Computed values

Q: What does r²SCAN give for Sn2Si3O10 in C2, #5 (same cell size and shape as Ge2Si3O10)?
A: The calculated lowest direct bandgap is 4.245 eV.

Q: What does HSE06@PBE give for SrCaHf2O6 in P4/mmm, #123 (under an applied pressure of 6 GPa)?
A: The calculated lowest direct bandgap is 5.654 eV.

Q: What does HSE06 give for calcium bromide chloride (CaBrCl) in P2/m, #10 ((001) plane strained biaxially by +2.4%)?
A: The calculated lowest direct bandgap is 6.200 eV.

Task: estimate the PBE+D3(BJ) result for Hf2SSe3 in P3m1.
Answer: calculated lowest direct bandgap 1.224 eV
Measurements on Hf2SSe3 (alloy, P-3m1) find a band gap of 1.35 eV (300 K, optical absorption edge).

Task: estimate the HSE06 result for WMoSe2Te2 in P-6m2, #187.
Answer: calculated lowest direct bandgap 0.889 eV

Task: estimate the revPBE result for MgZn4S3Se2 in R3m, #160.
Answer: calculated lowest direct bandgap 1.872 eV

Q: What does PBEsol give for paraelectric LiNbO3 in R-3c (+3% biaxial strain in the (0001) plane, other dimensions held)?
A: The calculated lowest direct bandgap is 2.494 eV.
Experiment gives unstrained LiNbO3 (R3c) a smallest direct gap of 4.0 eV (single crystal, 298 K, direct transition).

Q: What does r2SCAN+D3(BJ) give for indium monotelluride (InTe) in P63/mmc, #194?
A: The calculated lowest direct bandgap is 0.802 eV.
In the lab, InTe (P63/mmc) shows a band gap of 2.1 eV (film, 1 layer, scanning tunnelling spectroscopy).

Task: estimate the HSE06@PBE result for Ca3SnI8 in P3m1, #156 ((0001) plane strained biaxially by +1%).
Answer: calculated lowest direct bandgap 2.821 eV

Q: What does PBEsol give for Ruddlesden-Popper Ba3Zr2S7 in I4/mmm, #139 ((001) plane strained biaxially by -2.4%)?
A: The calculated lowest direct bandgap is 0.648 eV.
Experiment gives unstrained Ba3Zr2S7 (P42/mnm) a band gap of 1.28 eV (single crystal, 295 K, photoluminescence peak).

Q: What does LDA give for MgZn7O8 in P3m1, #156?
A: The calculated lowest direct bandgap is 0.822 eV.

Q: What does RPBE give for HfGe3O8 in C2/m, #12?
A: The calculated lowest direct bandgap is 2.141 eV.